compound, space group, system, theory, remark, calculated min. direct gap [eV], measured
ordered W₀.₅Mo₀.₅S₂, -, "two-dimensional crystal, -0.5% biaxial strain in its plane", HSE06@PBE, -, 2.320, -
Mg₂Zn₂TeSe₃, Fmm2, -, r2SCAN0, -, 3.499, -
ordered MoSe₀.₅Te₁.₅, P3m1, -, GW (G0W0@LDA), doubtful, 1.112, -
BaPbHf₂O₆, P4/mmm, "-2.4% biaxial strain in the (001) plane, other dimensions held", HSE06@PBE, -, 4.838, -
cubic BN, -, "+2.4% uniaxial strain along [110], other dimensions held", DFT (PBEsol), -, 8.278, "BN (hexagonal (layered), P63/mmc): smallest direct gap 6.42 eV (film, 300 K, photocurrent excitation spectroscopy)"
vacancy-ordered double perovskite Cs2PtCl6, Fm-3m, "+1% uniaxial strain along [111], other dimensions held", DFT (PBEsol), -, 1.973, unstrained Cs2PtCl6 (Fm-3m): optical gap 2.16 eV (powder)
ZrGeSi₄N₈, R3m, +2% biaxial strain in the (11-20) plane, HSE06@PBE, -, 2.407, -
ScGaAlN₃, Imm2, +2% biaxial strain in the (001) plane, DFT (PBE), -, 1.970, -
ordered Sn₀.₅Ge₀.₅S₂, P3̄m1, on the lattice of SnGeSe4, hybrid DFT (HSE06), -, 1.570, -
InAlB₂N₄, Pm, +1% biaxial strain in the (010) plane, HSE06@PBE, -, 1.923, -
MgCdSn₂O₄, Pm, -, HSE06@PBE, -, 1.994, -
ordered Si₀.₅Ge₀.₅, Pmm2, +2.4% biaxial strain in the (001) plane, GW (G0W0@PBEsol), -, 0.651, -
TaO₂F, P4/mmm, +1.5% uniaxial strain along [110], HSE06@PBE, -, 4.254, "unstrained TaO2F (Pm-3m): optical gap 4.1 eV (powder, diffuse reflectance)"
Ta₂O₅, Pmmn, -, DFT (r2SCAN), -, 3.387, "Ta2O5 (Amm2): band gap 4.0 eV (powder, diffuse reflectance)"
vacancy-ordered double perovskite Cs₂SnCl₆, -, -1.2% biaxial strain in the (001) plane, vdW-DF-cx, -, 2.112, unstrained Cs2SnCl6 (Fm-3m): optical gap 4.66 eV (diffuse reflectance)
HfSiO₄, Cmmm, -, GW (G0W0@PBEsol), -, 3.854, -
alpha-GeSe, Pnma, -, GW (G0W0@PBEsol), -, 1.184, "smallest direct gap 1.15 eV (single crystal, room-temperature absorption)"
α-Bi2O3, P21/c, -3% biaxial strain in the (010) plane, DFT (PBEsol), -, 2.274, "unstrained Bi2O3 (β, tetragonal, P-421c): band gap 2.58 eV"
KMgSb, P4/nmm, "-4.5% biaxial strain in the (001) plane, other dimensions held", HSE06@PBE, -, 2.162, -
MgGe2TiO5, P3m1, -, DFT (LDA), doubtful: the smearing may have much effect on the result, 0.480, -
CuGaBr₄, -, "two-dimensional crystal, +4% biaxial strain in its plane", optB88-vdW, -, 0.427, -
Li2PbWO6, P4/m, on the lattice of Li2GeWO6, DFT (PBEsol), -, 1.010, -
zinc-blende BP, F4̄3m, -, PBE0@PBE, -, 4.976, "BP (F-43m): smallest direct gap 4.25 eV (film, photo- and electroreflectance)"
TlGaTe2, I4/mcm, on the lattice of TlInTe2, HSE06@PBE, -, 1.192, -
BaCdAsF, P4/nmm, +1% uniaxial strain along [001], DFT (r2SCAN), -, 1.366, -
BiScSTe₂, -, "two-dimensional crystal, +3% biaxial strain in its plane", hybrid DFT (HSE06), -, 1.378, -
Ag₃Cl₂Br, P6̄m2, on the lattice of Na3Cl2Br, DFT (PBEsol), -, 0.605, -
defect chalcopyrite CdAl2S4, I-4, -, PBE0@PBE, -, 4.631, "band gap 4.2 eV (tetragonal, approximate)"
La2O2Se, P-3m1, "+2% uniaxial strain along [0001], other dimensions held", DFT (PBEsol), -, 2.335, -
SrTiO3, R3m, -, WC, -, 2.611, "SrTiO3 (cubic perovskite, Pm-3m): smallest direct gap 3.75 eV"
ScCu2InO4, C2/m, -, DFT (PBEsol), -, 1.260, -
HfS2, P-3m1, on the lattice of HfSe2, rSCAN, -, 2.258, -